{"compound": "eta-N2Ti3", "system": "under 5 GPa", "method": "GGA-PBEsol", "near-Fermi-level density of states (DOS, window half-width ≈ 0.2 eV) [states/eV per atom]": 0.511}
{"compound": "monoclinic Ag2Cu3Pt", "space_group": "P2/m", "method": "BLYP", "near-Fermi-level density of states (DOS, window half-width ≈ 0.2 eV) [states/eV per atom]": 0.318}
{"compound": "tetragonal PdSi", "space_group": "P4/nmm", "method": "HSE", "near-Fermi-level density of states (DOS, window half-width ≈ 0.2 eV) [states/eV per atom]": 0.192, "Fermi-surface average of vF [10⁵ m/s]": 9.300}
{"compound": "MgTiPd2", "space_group": "Fm-3m", "method": "GGA-PBEsol", "near-Fermi-level density of states (DOS, window half-width ≈ 0.2 eV) [states/eV per atom]": 0.829, "Fermi-surface average of vF [10⁵ m/s]": 3.849, "ħω_p (directional average) [eV]": 4.650, "direction-averaged ρλ [10⁻¹⁶ Ω m²]": 9.137}
{"compound": "cubic RhZr3", "space_group": "Pm-3n", "method": "r²SCAN", "near-Fermi-level density of states (DOS, window half-width ≈ 0.2 eV) [states/eV per atom]": 1.260}
{"compound": "hexagonal Ag4CaNi", "space_group": "P-6m2", "method": "GGA-PBEsol", "near-Fermi-level density of states (DOS, window half-width ≈ 0.2 eV) [states/eV per atom]": 0.387, "G_VRH [GPa]": 36.01, "E_Hill [GPa]": 95.74, "C11 [GPa]": 134.7, "C12 [GPa]": 65.97, "C13 [GPa]": 68.31}
{"compound": "tetragonal AgCuHf2", "space_group": "P4mm", "method": "MS-PBEl", "near-Fermi-level density of states (DOS, window half-width ≈ 0.2 eV) [states/eV per atom]": 0.532, "Fermi-surface average of vF [10⁵ m/s]": 4.871}
{"compound": "hexagonal Hf2InN", "space_group": "P63/mmc", "system": "under biaxial strain of +2% in the (11-20) plane", "method": "GGA-PBEsol", "near-Fermi-level density of states (DOS, window half-width ≈ 0.2 eV) [states/eV per atom]": 0.362, "energy relative to the unstrained structure [meV per atom]": 12.60, "average in-plane normal stress (+ tensile, − compressive) [GPa]": 5.918}
{"compound": "tetragonal CuRuSnTi", "space_group": "I-4m2", "system": "using the TiRuIrSn cell parameters", "method": "LDA", "near-Fermi-level density of states (DOS, window half-width ≈ 0.2 eV) [states/eV per atom]": 1.010, "Fermi-surface average of vF [10⁵ m/s]": 1.735}
{"compound": "trigonal Ni2Pt7", "space_group": "P-31m", "system": "+2.4% (11-20) biaxial strain, out-of-plane dimension fixed", "method": "EV93", "near-Fermi-level density of states (DOS, window half-width ≈ 0.2 eV) [states/eV per atom]": 1.431, "spin polarisation near the Fermi level [%]": -48.17, "maximum local spin moment [Bohr magnetons]": 1.040}
{"compound": "Hf2RhNi", "space_group": "P4/mmm", "method": "HISS", "near-Fermi-level density of states (DOS, window half-width ≈ 0.2 eV) [states/eV per atom]": 0.711}
{"compound": "Ta2Ru2VN5", "space_group": "P-6m2", "method": "LDA", "near-Fermi-level density of states (DOS, window half-width ≈ 0.2 eV) [states/eV per atom]": 0.633}
{"compound": "orthorhombic B4Co2W", "space_group": "Immm", "method": "GGA-PBEsol", "near-Fermi-level density of states (DOS, window half-width ≈ 0.2 eV) [states/eV per atom]": 0.234, "G_VRH [GPa]": 196.5, "E_Hill [GPa]": 493.2, "ν (Hill average)": 0.255, "polycrystalline longitudinal sound velocity [km/s]": 7.677, "polycrystalline shear wave velocity [km/s]": 4.403}
{"compound": "V5Ru", "space_group": "Cmmm", "method": "r²SCAN", "near-Fermi-level density of states (DOS, window half-width ≈ 0.2 eV) [states/eV per atom]": 0.969}
{"compound": "L12 Co3Ta", "space_group": "Pm-3m", "system": "+1.5% (001) biaxial strain, out-of-plane dimension fixed", "method": "r²SCAN", "near-Fermi-level density of states (DOS, window half-width ≈ 0.2 eV) [states/eV per atom]": 0.721, "Fermi-surface average of vF [10⁵ m/s]": 2.872, "energy relative to the unstrained structure [meV per atom]": 9.797, "average in-plane normal stress (+ tensile, − compressive) [GPa]": 8.584}
{"compound": "trigonal MgMn3Se2Te2", "space_group": "P3m1", "system": "under 8 GPa", "method": "mTASK", "near-Fermi-level density of states (DOS, window half-width ≈ 0.2 eV) [states/eV per atom]": 0.371, "spin polarisation near the Fermi level [%]": 43.81, "maximum local spin moment [Bohr magnetons]": 4.328}
{"compound": "monoclinic HfSe2Te2Ti", "space_group": "P2/m", "method": "r2SCAN-L", "near-Fermi-level density of states (DOS, window half-width ≈ 0.2 eV) [states/eV per atom]": 0.250}
{"compound": "tetragonal Al2GaN2Sb", "space_group": "I-4m2", "system": "using the GaAl2N2As cell parameters", "method": "revTPSS", "near-Fermi-level density of states (DOS, window half-width ≈ 0.2 eV) [states/eV per atom]": 0.255}
{"compound": "monoclinic Ga3InP2Sb2", "space_group": "Pm", "method": "vdW-DF3-opt2", "near-Fermi-level density of states (DOS, window half-width ≈ 0.2 eV) [states/eV per atom]": 0.044}
{"compound": "MgYCo4", "space_group": "F-43m", "lab value": "ordered moment 1 μB (for Co, spontaneous magnetization per Co atom)", "method": "mBEEF", "near-Fermi-level density of states (DOS, window half-width ≈ 0.2 eV) [states/eV per atom]": 1.024, "spin polarisation near the Fermi level [%]": -75.01, "maximum local spin moment [Bohr magnetons]": 1.473}
{"compound": "tetragonal HfMg2Pt4Zr", "space_group": "P4/mmm", "method": "SCAN+rVV10", "near-Fermi-level density of states (DOS, window half-width ≈ 0.2 eV) [states/eV per atom]": 0.449}
{"compound": "trigonal AlCuW", "space_group": "P3112", "method": "GGA-PBEsol", "near-Fermi-level density of states (DOS, window half-width ≈ 0.2 eV) [states/eV per atom]": 0.615, "C11 [GPa]": 224.2, "C12 [GPa]": 163.1, "C13 [GPa]": 129.0, "C33 [GPa]": 335.2, "C44 [GPa]": 67.47}
{"compound": "In5PSb4", "space_group": "R3m", "system": "+3% biaxial strain in the (0001) plane", "method": "GGA-PBEsol", "near-Fermi-level density of states (DOS, window half-width ≈ 0.2 eV) [states/eV per atom]": 0.072, "energy relative to the unstrained structure [meV per atom]": 15.94, "average in-plane normal stress (+ tensile, − compressive) [GPa]": 2.482}
{"compound": "CaAuSi", "space_group": "P4/nmm", "method": "LDA", "near-Fermi-level density of states (DOS, window half-width ≈ 0.2 eV) [states/eV per atom]": 0.543}